DFT results

Sr2H3NO6 (P-62m) / GGA-PBEsol / a-axis lattice constant: 6.573 Å / lattice parameter c: 3.529 Å / density ρ: 3.625 g/cm3 / avg. NN distance r_NN: 1.345 Å / average distance from Sr to its 15 nearest neighbors: 2.754 Å; vs measured: a = 6.604, c = 3.558 Å (single crystal, single-crystal X-ray diffraction)
NaSn2As2 (R-3m) / GGA-PBE / a-axis lattice constant: 4.060 Å / lattice parameter c: 28.05 Å; vs measured: a = 4.004, c = 27.594 Å (trigonal layered, SnAs bilayers, hexagonal setting, powder XRD)
SnZnS2 (R-3m), N substituting for S (next to 3 Zn), 1 in 16 / rev-vdW-DF2 / a-axis lattice constant: 3.812 Å / lattice parameter c: 44.41 Å / ⟨d⟩ from the doped site to its 3 NNs: 1.922 Å / atomic volume change ΔΩ/Ω_0: -6.568 %
Ga7P5As2 (Cm), germanium-for-phosphorus substitution (site 5 of 5), 1 in every 15 substituted / GGA-PBE / a-axis lattice constant: 6.843 Å / b: 3.950 Å / lattice parameter c: 22.67 Å / ⟨d⟩ from the doped site to its 4 NNs: 2.440 Å / atomic volume change ΔΩ/Ω_0: 0.655 %
alpha-SrSi2, barium-for-strontium substitution, 12.5% Ba-doped / r²SCAN / a-axis lattice constant: 6.569 Å / ⟨d⟩ from the doped site to its 8 NNs: 3.339 Å / atomic volume change ΔΩ/Ω_0: 1.378 %
orthorhombic ZnSiN2 (Pna21) / GGA-PBEsol / a-axis lattice constant: 5.237 Å / b: 6.236 Å / lattice parameter c: 5.026 Å / density ρ: 4.916 g/cm3 / avg. NN distance r_NN: 1.814 Å / min. internuclear distance: 1.741 Å; vs measured: a = 5.246, b = 6.28, c = 5.022 Å (powder XRD, on the paper's own axes)
chalcopyrite CuInTe2, tin-for-indium substitution, 1 in every 8 substituted / GGA-PBE / a-axis lattice constant: 6.317 Å / lattice parameter c: 12.65 Å / ⟨d⟩ from the doped site to its 4 NNs: 2.967 Å / atomic volume change ΔΩ/Ω_0: 0.714 %
TiSi2TaC4 (P3m1), aluminum-for-silicon substitution (site 1 of 2), 12.5% Al-doped / GGA-PBE / a-axis lattice constant: 3.253 Å / lattice parameter c: 10.73 Å / ⟨d⟩ from the doped site to its 4 NNs: 2.030 Å / atomic volume change ΔΩ/Ω_0: 0.943 %
tetragonal InTe (I4/mcm) / GGA-PBE / a-axis lattice constant: 8.629 Å / lattice parameter c: 7.231 Å; vs measured: a = 8.437, c = 7.139 Å (TlSe type, tetragonal)
ordered Sn0.5Ge0.25Si0.25 (R3m) / GGA-PBEsol / a-axis lattice constant: 4.278 Å / lattice parameter c: 20.95 Å / density ρ: 5.073 g/cm3 / avg. NN distance r_NN: 2.608 Å / minimum interatomic distance excluding H atoms: 2.597 Å
PdTiMoS6 (Cm) / PBE+D3(BJ) / a-axis lattice constant: 11.36 Å / b: 3.147 Å / lattice parameter c: 9.618 Å / density ρ: 4.668 g/cm3 / avg. NN distance r_NN: 2.381 Å / cell angle beta (conventional cell): 113.7 °
Ge5Si2C (P3m1), biaxially strained by -0.5% in the ordered crystal's own (0001) plane / DFT-LDA / a-axis lattice constant: 3.736 Å / lattice parameter c: 12.38 Å
beta1-NiZn (P4/mmm) / GGA-PBEsol / a-axis lattice constant: 2.669 Å / lattice parameter c: 3.233 Å / density ρ: 8.946 g/cm3 / avg. NN distance r_NN: 2.485 Å / average distance from Ni to its 12 nearest neighbors: 2.546 Å; vs measured: a = 2.76, c = 3.22 Å (L1_0, small primitive tetragonal cell)
Ba2AgSi3 (Fddd), Ga substituting for Si (site 2 of 2), 1 in 12 / GGA-PBE / a-axis lattice constant: 8.678 Å / b: 15.05 Å / lattice parameter c: 19.85 Å / ⟨d⟩ from the doped site to its 3 NNs: 2.511 Å / atomic volume change ΔΩ/Ω_0: 0.870 %
W2B (I4/mcm), iron-for-tungsten substitution, 1-in-16 doping, with -2% equibiaxial strain parallel to (001) / GGA-PBE / a-axis lattice constant: 5.470 Å / lattice parameter c: 4.824 Å / ⟨d⟩ from the doped site to its 15 NNs: 2.716 Å / atomic volume change ΔΩ/Ω_0: -1.306 %
zinc-blende HgSe (F-43m) / GGA-PBE / a-axis lattice constant: 6.264 Å / density ρ: 7.553 g/cm3 / avg. NN distance r_NN: 2.713 Å / average distance from Se to its 4 nearest neighbors: 2.713 Å; vs measured: a = 6.07 Å (zinc blende, 300 K), density = 8.239 g/cm³ (sphalerite, 298 K, X-ray density)
GeAsSe, two-dimensional (2D) nanosheet / GGA-PBEsol / a-axis lattice constant: 5.032 Å / b: 10.18 Å / geometric thickness (center to center of the outermost atoms): 3.406 Å
TaMoS4 (P-6m2), arsenic-for-sulfur substitution (next to 3 Ta), 25% As-doped / PBE+D3(BJ) / a-axis lattice constant: 3.134 Å / lattice parameter c: 12.71 Å / ⟨d⟩ from the doped site to its 3 NNs: 2.783 Å / atomic volume change ΔΩ/Ω_0: -0.110 %
ordered AlSe0.5S0.5 (P-6m2), antimony-for-selenium substitution, 1-in-8 doping, with -2.25% equibiaxial strain parallel to (0001) / PBE+D3(BJ) / a-axis lattice constant: 3.555 Å / lattice parameter c: 16.51 Å / ⟨d⟩ from the doped site to its 3 NNs: 2.671 Å / atomic volume change ΔΩ/Ω_0: 1.742 %
WGeSi (I4mm), aluminum-for-germanium substitution, 1 in every 9 substituted / GGA-PBE / a-axis lattice constant: 3.282 Å / lattice parameter c: 8.100 Å / ⟨d⟩ from the doped site to its 10 NNs: 2.690 Å / atomic volume change ΔΩ/Ω_0: -0.103 %
GaAs (I-4m2), tin-for-arsenic substitution, 1-in-16 doping, with -3% equibiaxial strain parallel to (001) / GGA-PBEsol / a-axis lattice constant: 3.883 Å / lattice parameter c: 5.933 Å / ⟨d⟩ from the doped site to its 4 NNs: 2.534 Å / atomic volume change ΔΩ/Ω_0: 1.020 %
ordered Cs0.25Rb0.75 (Fm-3m), barium-for-cesium substitution, 1 in every 8 substituted / GGA-PBEsol / a-axis lattice constant: 11.26 Å / ⟨d⟩ from the doped site to its 8 NNs: 4.772 Å / atomic volume change ΔΩ/Ω_0: -1.916 %
MgZnO2 (R-3m), Sb substituting for Mg, under -1.6% of biaxial strain in the (0001) plane ({111} on the underlying cubic axes), 1 in 7 / GGA-PBE / a-axis lattice constant: 2.993 Å / lattice parameter c: 15.51 Å / ⟨d⟩ from the doped site to its 6 NNs: 2.272 Å / atomic volume change ΔΩ/Ω_0: 3.744 %
Sc2BiFeO6 (R3), Co substituting for Fe, 1 in 4 / GGA-PBEsol / a-axis lattice constant: 5.425 Å / lattice parameter c: 14.19 Å / ⟨d⟩ from the doped site to its 6 NNs: 2.050 Å / atomic volume change ΔΩ/Ω_0: -0.279 %
CuPt-ordered InP0.5As0.5, lead-for-indium substitution (next to 1 As and 3 P), 1 in every 14 substituted / GGA-PBEsol / a-axis lattice constant: 4.255 Å / ⟨d⟩ from the doped site to its 4 NNs: 2.722 Å / atomic volume change ΔΩ/Ω_0: 1.631 %
AgCuSn (I4/mmm) / r²SCAN / a-axis lattice constant: 4.184 Å / lattice parameter c: 12.63 Å
LaBiO3 (R3c), tin-for-bismuth substitution, 1 in every 6 substituted / GGA-PBEsol / a-axis lattice constant: 6.202 Å / lattice parameter c: 14.69 Å / ⟨d⟩ from the doped site to its 6 NNs: 2.275 Å / atomic volume change ΔΩ/Ω_0: -1.952 %
Ta3VSe8 (C2/m) / PBE+D3(BJ) / a-axis lattice constant: 12.76 Å / b: 3.407 Å / lattice parameter c: 11.75 Å / density ρ: 8.059 g/cm3 / avg. NN distance r_NN: 2.534 Å / cell angle beta (conventional cell): 98.86 °
rock-salt PbSe / GGA-PBE / a-axis lattice constant: 6.217 Å; vs measured: a = 6.124 Å (halite, 298 K)
Ge5Si (I-4m2) / GGA-PBE / a-axis lattice constant: 4.036 Å / lattice parameter c: 17.14 Å
SiGe5C6 (P31m) / GGA-PBEsol / a-axis lattice constant: 5.517 Å / lattice parameter c: 5.492 Å / density ρ: 5.314 g/cm3 / avg. NN distance r_NN: 1.783 Å / min. internuclear distance: 1.585 Å
Ga6AsSb5 (Cm) / GGA-PBEsol / a-axis lattice constant: 14.16 Å / b: 4.270 Å / lattice parameter c: 12.08 Å